Calculated properties

* tetragonal SnTiO3 (P4mm): PBEsol mean atomic volume 12.9 Å³/atom
* caesium lead bromide (I4/mcm, #140): HSE06 mean atomic volume 41.3 Å³/atom; vs measured: CsPbBr3 (Pnma): volume = 39.66 Å³/atom (293 K, diffraction)
* C4Cl6 (C2/m): LDA (remark: doubtful: it relaxed to a cell whose proportions differ from the given one's by over 8%) hole effective mass mh* harmonically averaged over directions 1.587 m0
* hexagonal Gd2O3 (P-3m1), -1.6% biaxial strain in the (11-20) plane: PBEsol (remark: doubtful) hole effective mass mh* harmonically averaged over directions 1.015 m0
* VMo2S4Te2 (P3m1): r2SCAN+D3(BJ) theoretical density 5.605 g/cm3, mean nearest-neighbour distance 2.502 Å, cell parameter a 3.286 Å, lattice parameter c 19.84 Å, avg. NN distance at the V site (6 neighbors) 2.387 Å
* YPd₄Cu₂Si (R3̄m, #166), (0001) plane strained biaxially by +0.75%: PET-OMat-S (machine-learned potential) mean atomic volume 15.6 Å³/atom
* V₃Se₄Te₂ (P3m1, #156), ferromagnetic configuration: r2SCAN+D3(BJ) magnetic moment per atom 0.35 μB per atom
* ZrTiSe₃Te (Cm, #8): LDA electronic DOS in a window of about ±0.2 eV centered on the Fermi energy 0.235 states/eV per atom
* HfTa₂TiO₈ (P2/m, #10), at 5 GPa: TASK magnetic moment per atom 0.17 μB per atom
* RhCo₃O (Pm3̄m, #221): PBEsol+DMFT calculated band gap 0.00 eV
* C₃Si₇ (Cm, #8), (001) plane strained biaxially by +2.4%: SCAN electronic DOS in a window of about ±0.2 eV centered on the Fermi energy 0.086 states/eV per atom
* Co₂NiCuAl₄ (Pmm2, #25): HISS electronic DOS in a window of about ±0.2 eV centered on the Fermi energy 0.146 states/eV per atom
* Ni₉GeSb₂ (P4/mmm, #123), -2% uniaxial deformation along [001]: r²SCAN cell parameter a 3.675 Å, lattice parameter c 10.65 Å, theoretical density 9.745 g/cm3, mean nearest-neighbour distance 2.533 Å, distance from antimony to the closest atom in its first coordination shell 2.593 Å, longest Sb–neighbour distance in the first coordination sphere 2.599 Å
* Pd₈HgGe₂ (C2/m, #12): r²SCAN mean atomic volume 15.7 Å³/atom
* Ga2SeS (P2/m), +1% uniaxial strain along [010]: PBE0 calculated lowest direct bandgap 3.052 eV
* BeZn₆Te₇ (R3, #146): PBEsol Debye characteristic temperature from elastic data 237.5 K